Calculated properties

Q: What does r²SCAN give for rhombohedral Al3ScInN5 (space group R3m, no. 160)?
A: The ρ is 4.229 g/cm³, the average nearest-neighbour interatomic distance is 1.940 Å, the unit-cell edge length a is 3.242 Å, the c lattice constant is 40.21 Å and the mean bond length between the Sc site and its 4 nearest neighbours is 2.056 Å.

Task: estimate the LDA result for tetragonal AlCuBe2Te4 (space group I-42m, no. 121) (at 1.5 GPa).
Answer: cell volume per atom 23.4 A^3/atom

Q: What does GGA-PBEsol give for triclinic Ga6N2P2SbAs (space group P1, no. 1)?
A: The formation enthalpy is -0.21 eV per atom.

Q: What does GW (G0W0@r²SCAN) give for tetragonal Mg4Rb2KCsP4 (space group I4mm, no. 107)?
A: The theoretical E_g^dir is 2.733 eV.

Task: estimate the EV93 result for ceria (CeO2) (space group Fm-3m) (+2.4% uniaxial strain along [110]).
Answer: theoretical E_g^dir 1.971 eV
Experimentally, unstrained CeO2 (cubic fluorite, Fm-3m) has a smallest direct gap of 3.27 eV (powder, UV-vis absorption).

Q: What does r²SCAN give for cubic Mg4SrK (space group F-43m, no. 216)?
A: The B_0 is 23 GPa.

Q: What does HSE06 give for Pt (space group P63/mmc) (remark: without LO-TO splitting)?
A: The highest optical phonon frequency at Γ is 185 cm⁻¹.

Task: estimate the HSE06 result for rhombohedral Sn3NO4F3 (space group R3, no. 146).
Answer: theoretical E_g^dir 2.764 eV and directional harmonic mean hole mass ⟨1/m_h*⟩⁻¹ 3.084 m0

Q: What does r²SCAN-L give for orthorhombic ErSBr (space group Pmmn, no. 59) (remark: doubtful: it includes the strain energy of another functional's geometry)?
A: The formation enthalpy is -2.29 eV per atom.

Q: What does M05-2X give for orthorhombic cadmium diphosphide?
A: The theoretical E_g^dir is 4.336 eV.
As measured, CdP2 (P43212) has a band gap of 2.02 eV (single crystal, 293 K).

Q: What does HSE03 give for cubic AlCa3O (space group Pm-3m, no. 221) (+1% uniaxial strain along [110], other dimensions held)?
A: The theoretical E_g is 0.00 eV.

Task: estimate the HSE06 result for hexagonal Al3PtY3Si2 (space group P-62m, no. 189).
Answer: softest optical mode frequency at q = 0 (negative if unstable) 110.5 cm⁻¹

Task: estimate the LDA result for PtV2S4Se2 (space group C2/m) (remark: doubtful: it includes the strain energy of another functional's geometry).
Answer: formation enthalpy -0.76 eV per atom

Q: What does r²SCAN give for tetragonal RuV (space group P4/nmm, no. 129)?
A: The density of states N(E) averaged over approximately E_F ± 0.2 eV is 0.784 states/eV per atom, the Fermi velocity averaged over the Fermi surface is 3.933 10⁵ m/s, the isotropically averaged Drude plasma energy is 5.427 eV, the intraband plasma frequency ω_p (E ∥ ab) is 5.988 eV, the unscreened plasma frequency along c is 4.081 eV and the orientation-averaged ρλ product is 7.726 10⁻¹⁶ Ω m².

Task: estimate the BEEF-vdW result for rhombohedral Tl4CdP4S (space group R3m, no. 160).
Answer: cell volume per atom 28.8 A^3/atom

Q: What does MACE-MPA-0 (machine-learned potential) give for tetragonal SnAuCu (space group I4/mmm, no. 139) (+4.5% uniaxial strain along [110])?
A: The cell volume per atom is 19.1 A^3/atom.

Task: estimate the LDA result for rhombohedral Au4Pt3Ni (space group R-3m, no. 166) (remark: doubtful: it includes the strain energy of another functional's geometry).
Answer: mixing energy relative to PtAu and NiAu in the R-3m structure -5.823 meV/atom

Task: estimate the SevenNet-l3i5 (machine-learned potential) result for tetragonal Ag4Sr (space group I4/mmm, no. 139).
Answer: softest optical mode frequency at q = 0 (negative if unstable) 32.65 cm⁻¹

Q: What does GGA-PBEsol give for Ti3Mn2Pd (space group P4/mmm) (on the lattice of Hf3Mn2Pd)?
A: The softest optical mode frequency at q = 0 (negative if unstable) is 52.80 cm⁻¹.

Task: estimate the MACE-MPA-0 (machine-learned potential) result for orthorhombic ordered Hf0.75Zr0.25N (space group Pmmm, no. 47).
Answer: B_0 272 GPa

Q: What does GGA-PBEsol give for TiWMoSi6 (space group Fmm2)?
A: The theoretical E_g is 0.00 eV.

Q: What does SOGGA11 give for LiBSe2 (space group I-42d)?
A: The theoretical E_g is 1.50 eV.

Task: estimate the r²SCAN result for hexagonal PtMgP (space group P-6m2, no. 187).
Answer: ρ 8.164 g/cm³, average nearest-neighbour interatomic distance 2.519 Å, unit-cell edge length a 3.986 Å, c lattice constant 3.700 Å and mean bond length between the Pt site and its 3 nearest neighbours 2.302 Å

Task: estimate the LDA result for monoclinic CdCu2SiSTe2Se (space group Cm, no. 8).
Answer: highest Gamma-point phonon wavenumber of the calculated cell 436.3 cm⁻¹ and mixing energy relative to Cu2CdSiSTe3 and Cu2CdSiSSe3 in the Cm structure 18.41 meV/atom

Q: What does GGA-PBEsol give for VPd2Zn (space group P4/mmm)?
A: The cell volume per atom is 13.7 A^3/atom.

Q: What does LDA give for orthorhombic silicon carbide (space group Cmmm, no. 65)?
A: The softest optical mode frequency at q = 0 (negative if unstable) is 237.4 cm⁻¹.

Task: estimate the PET-MAD-S 1.6 (machine-learned potential) result for monoclinic ordered Mg0.5Hg0.5Te (space group C2/m, no. 12).
Answer: softest optical mode frequency at q = 0 (negative if unstable) -27.99 cm⁻¹

Task: estimate the HSE06 result for InSb-IV (space group Cmcm) (-1.2% uniaxial strain along [001]).
Answer: density of states N(E) averaged over approximately E_F ± 0.4 eV 0.297 states/eV per atom

Task: estimate the PET-MAD-S 1.6 (machine-learned potential) result for Cd3STeSe (space group Cm).
Answer: B_0 46 GPa

Q: What does GFN1-xTB (tight binding) give for AlB3N4 (space group P-43m)?
A: The cell volume per atom is 7.2 A^3/atom.

Task: estimate the GGA-PBEsol result for tetragonal Na4Rb3CsSe2Te2 (space group I4mm, no. 107).
Answer: formation enthalpy -1.04 eV per atom

Q: What does r²SCAN+rVV10 give for tetragonal AlNi4Pt2Ge5 (space group I4/mmm, no. 139)?
A: The formation enthalpy is -0.11 eV per atom.